Computed values

Ba2SrMn3O7 (Pmmm) | r2SCAN | largest spin moment on one atom: 3.970 μB
trigonal Ag5 O6 V2 (P-31m) | PBE+U | largest spin moment on one atom: 1.060 μB
orthorhombic La2 Ni1 O4 (Fmmm) | HSEsol | largest spin moment on one atom: 1.592 μB [measured: La2 Ni1 O4 (P42/ncm): ordered moment = 1.7 μB (for Ni, roughly)]
Pb2TiFeO6 (P4/mmm) | HSE06 | largest spin moment on one atom: 3.414 μB
monoclinic O4 Ti1 V1 (Cm) | revTPSS | largest spin moment on one atom: 1.003 μB
orthorhombic Mn1 Te1 (Cmc2₁), uniaxial [010] strain of +1.5%, laterally clamped | HSEsol | largest spin moment on one atom: 4.402 μB [measured: unstrained Mn1 Te1 (hexagonal NiAs type, P63/mmc): ordered moment = 4.8 μB (for Mn, neutron diffraction)]
Ni9GaAl2 (P4/mmm) | LDA | largest spin moment on one atom: 0.112 μB
orthorhombic Na1 O5 V2 (Cmcm) | r2SCAN0 | largest spin moment on one atom: 0.670 μB
monoclinic Cr2 O5 Rb4 (Cm) | r2SCAN | largest spin moment on one atom: 2.550 μB
orthorhombic Cr1 Mn1 O4 (Cmmm), uniaxial [100] strain of -2.25% | HSE06 | largest spin moment on one atom: 2.493 μB
Gd2Ag3Cd8 (I-42m) | PBE+U | largest spin moment on one atom: 6.990 μB
LaCeO3 (P3m1), +1.6% biaxial strain in the (0001) plane | PBEsol+D3(BJ) | largest spin moment on one atom: 0.788 μB
orthorhombic Hf1 O8 Ti2 V1 (Cmm2), biaxially strained by +1% in the (100) plane | PBEsol | largest spin moment on one atom: 0.894 μB | energy relative to the unstrained cell: 2.603 meV/atom | mean in-plane stress, positive in tension: 4.196 GPa
rhombohedral Al3 O6 V1 (R3), +2% biaxial strain in (0001), no Poisson relaxation | PBE | largest spin moment on one atom: 1.836 μB | mean in-plane stress, positive in tension: 10.38 GPa
rhombohedral Co4 Cr1 Fe1 Ge2 (R-3m) | PBEsol | largest spin moment on one atom: 2.827 μB
triclinic Co2 Ge4 O14 Pb3 (P1) | PBE+U | largest spin moment on one atom: 2.980 μB